formula & space group & case & theory & remark & result & experiment \\
\hline
WSSe & P$\bar{3}$m1, #164 & under uniaxial strain of +2.4% in the [1$\bar{1}$00] direction, other dimensions fixed & PBE+D3(BJ) & - & theoretical smallest valence-to-conduction band gap at the same k-point 1.567 eV & WSSe (alloy, P63/mmc): optical gap 1.77 eV (1 layer, micro-photoluminescence peak) \\
CdCl2-type NiCl$_{2}$ & - & at 4.5 GPa & LDA & without LO-TO splitting & highest Γ-point phonon frequency 309 cm-1 & - \\
ZrTiTa2Si2 & Amm2 & at 6 GPa & SCAN & - & density of electronic states g(E) within roughly 0.2 eV on either side of the Fermi level 0.750 states/eV per atom & - \\
Nb$_{2}$Ta$_{2}$S$_{5}$Te$_{3}$ & Cm, #8 & - & PBE+D3(BJ) & - & average volume per atom 21 Å³ per atom & - \\
hexagonal Gd$_{2}$O$_{2}$S & - & - & r2SCAN & - & total magnetic moment per atom 2.8 μB/atom & - \\
Hg$_{2}$SnCdSe$_{4}$ & Pmmm, #47 & ε$_{biax}$ = -1.5% in the (001) plane & PBEsol & - & cell parameter a 4.003 angstrom; cell length b 5.636 angstrom; unit cell dimension c 8.203 angstrom; density 8.508 g/cm³; average nearest-neighbor distance ⟨d$_{NN}$⟩ 2.818 angstrom; minimum first-shell distance around Se 2.818 angstrom & - \\
MoSSe & P6$_{3}$mc, #186 & - & GFN1-xTB (tight binding) & doubtful: it relaxed to a cell whose proportions differ from the given one's by over 8% & electron effective mass m* 0.87 m₀ & - \\
InAuO & Cmme & - & PBE+D3(BJ) & doubtful & density of electronic states g(E) within roughly 0.2 eV on either side of the Fermi level 0.077 states/eV per atom & - \\